{"formula": "Pb2HfNbO6", "sg": "I4/m", "xc": "GGA-PBE", "density ρ [g/cc]": 9.357, "average nearest-neighbour interatomic distance [Å]": 2.179, "lattice parameter along the a axis [Å]": 5.783, "lattice parameter c [Å]": 8.296, "average distance from the Nb site to its 6 nearest neighbors [Å]": 2.040}
{"formula": "PdPb2", "sg": "I4/mcm", "experiment": "volume = 22.95 Å³/atom (diffraction)", "xc": "PET-OMat-S (machine-learned potential)", "V/N [Å3/atom]": 24.5}